Calculated properties

According to vdW-DF-cx, Sn8NiCo (space group C222) (remark: without LO-TO splitting) has a highest Γ-point phonon frequency of 198 cm^-1.

At the DFT-LDA level, CoVO4 (space group Cmmm) (+1% biaxial strain in the (010) plane) shows a calculated E_gap of 0.00 eV.

According to DFT (PBE), GaNiDy (space group Pnma) has a volume per atom of 17.9 A^3/atom.

At the PW91 level, WAl (space group Cmmm) (lattice fixed to that of TiW) shows a DOS within ~0.2 eV of EF of 0.513 states/eV per atom and a Fermi-surface average of vF of 6.342 10⁵ m/s.

According to DFT (PBE), Rb3Cs3O2Br2 (space group Fmmm) (biaxial ε∥ = +3%, (001) plane) has a longest center-to-vertex distance in the Br coordination polyhedron of 4.151 Å and an ε⊥ (normal to the (001) plane) of -1.183 %.

At the DFT (PBE) level, SnSi5 (space group P3m1) shows a C33 of 164.0 GPa and a C44 of 47.79 GPa.

According to PBE0@PBE, WMo2S4Se2 (space group P3m1) (+2.25% uniaxial strain along [1-100]) has a calculated E_gap of 1.65 eV.

According to DFT (PBEsol), GaIn2 (space group Cmmm) has a DOS within ~0.4 eV of EF of 0.423 states/eV per atom and a configurational energy (Fmmm ordering taken as zero) of 11.45 meV atom⁻¹.

At the DFT (PBE) level, AlGa2InP4 (space group Pm) ([001] axis strained uniaxially by -2%) shows a direction-averaged hole mass mh (harmonic mean) of 0.294 mₑ, an E(ε) − E(0) of 3.312 meV atom⁻¹ and a uniaxial stress (+ tensile, − compressive) of -2.330 GPa.

According to SevenNet-0 (machine-learned potential), Cd3HgS3Se (space group P3m1) (+3.6% shear strain between [1-100] and [11-20]) has an E(ε) − E(0) of 1.399 meV atom⁻¹ and a shearing stress of 0.456 GPa.

At the optB88-vdW level, Ti2CS2 (space group I4/mmm) (+1% biaxial (001) strain at constant perpendicular cell length) (remark: doubtful) shows a DOS within ~0.2 eV of EF of 0.265 states/eV per atom.

According to r2SCAN meta-GGA, cubic BaFeO3 (space group Pm-3m) (no spin) has a volume per atom of 11.6 A^3/atom. As measured, BaFeO3 (R3m) has a volume of 13.08 Å³/atom (293 K, diffraction).

According to PBE+U, V2NiMnO6 (space group P-1) has a net magnetization of 0.30 μ_B/atom.

At the PBEsol+D3(BJ) level, PbSi5N8 (space group R-3m) shows a direction-averaged hole mass mh (harmonic mean) of 0.934 mₑ.

At the SevenNet-l3i5 (machine-learned potential) level, AlYO3 (space group R3) shows a formation energy from the elements of -3.12 eV atom⁻¹. Experiment gives AlYO3 (perovskite, Pnma) a formation enthalpy of -1813.4 kJ/mol, or -3.7589 eV/atom (298 K).

According to r2SCAN meta-GGA, Fe (space group I-43m) has a volume per atom of 12.1 A^3/atom. Measurements on Fe (Im-3m) find a volume of 11.64 Å³/atom (10 K, diffraction).

At the HSE06@PBE level, PdNaKH4 (space group I-4m2) shows a calculated Eg^dir of 3.538 eV.

According to DFT (PBEsol), a 2D slab of CrOBr (strained -3% along both in-plane axes) has an electron band mass of 0.90 mₑ.

At the DFT (PBE) level, ZnMg2O3 (space group P-6m2) ([1-100] axis strained uniaxially by +1.2%) shows a volume per atom of 11.5 A^3/atom.

At the CHGNet 0.3.0 (machine-learned potential) level, AlGa3O6 (space group Cm) shows a volume per atom of 10.5 A^3/atom.

According to DFT (PBEsol), Ge2STe (space group Pm) ([001], [010] shear strain component = +3%) has a lowest q = 0 optical phonon frequency ν_opt (minus sign if imaginary) of 57.61 cm^-1.

At the WC level, CaIn2Si2 (space group P4mm) (+1% biaxial strain in the (001) plane) shows a calculated E_gap of 0.00 eV.

According to MACE-MPA-0 (machine-learned potential), Zn4MgO5 (space group I-4m2) (remark: without LO-TO splitting) has a highest Γ-point phonon frequency of 564 cm^-1.

According to rev-vdW-DF2, TiMnO2Br2 (space group Pmm2) (biaxial ε∥ = +2%, (001) plane) has a cell length a of 3.512 Å, a unit cell dimension b of 3.862 Å, a cell parameter along the c axis of 8.437 Å, a D_calc of 4.276 g/cm3, an average nearest-neighbor distance of 2.196 Å and a minimum first-shell distance around O of 1.953 Å.

According to PET-OMat-S (machine-learned potential), MoZr2MnB8 (space group Pmmm) has a volume per atom of 9.3 A^3/atom.

According to GW (G0W0 from PBEsol), AlGa2YN4 (space group P2/m) has a calculated E_gap of 1.90 eV.

According to r2SCAN meta-GGA, CaCdMg2Se4 (space group Cm) (biaxial ε∥ = +3%, (001) plane) has a direction-averaged hole mass mh (harmonic mean) of 0.835 mₑ, an E(ε) − E(0) of 7.848 meV atom⁻¹ and a mean in-plane stress σ∥ (positive = tensile) of 1.446 GPa.

At the PBE0@PBE level, gamma-Ge3N4 shows a calculated E_gap of 3.82 eV.

At the r2SCAN meta-GGA level, TiBa2Si2O8 (space group P4bm) (remark: doubtful) shows an electron band mass of 3.29 mₑ.

At the SevenNet-0 (machine-learned potential) level, Cd2AsBr (space group P3m1) (lattice fixed to that of Cd2AsCl) (remark: without LO-TO splitting) shows a highest Γ-point phonon frequency of 204 cm^-1.

According to r2SCAN meta-GGA, a 2D slab of Sn2SbPCl2 (lattice fixed to that of Sn2AsPCl2) has an average nearest-neighbor distance of 2.423 Å, a height difference Δz between the highest and lowest atoms of 3.795 Å and an average Sb-site bond length (3 nearest neighbors) of 2.768 Å.

According to DFT (PBEsol), Al5Co3 (space group Pm) (biaxial ε∥ = +2%, (001) plane) has a longest center-to-vertex distance in the Al coordination polyhedron of 2.857 Å and an ε⊥ (normal to the (001) plane) of -1.253 %.